Calculated properties

příbramite (CuSbSe2) [Pnma] / HSE06 hybrid DFT / computed bandgap energy: 1.2 eV; vs observed: optical gap = 1.04 eV (taken as an indirect gap, at an unstated temperature, by diffuse reflectance, on a powder)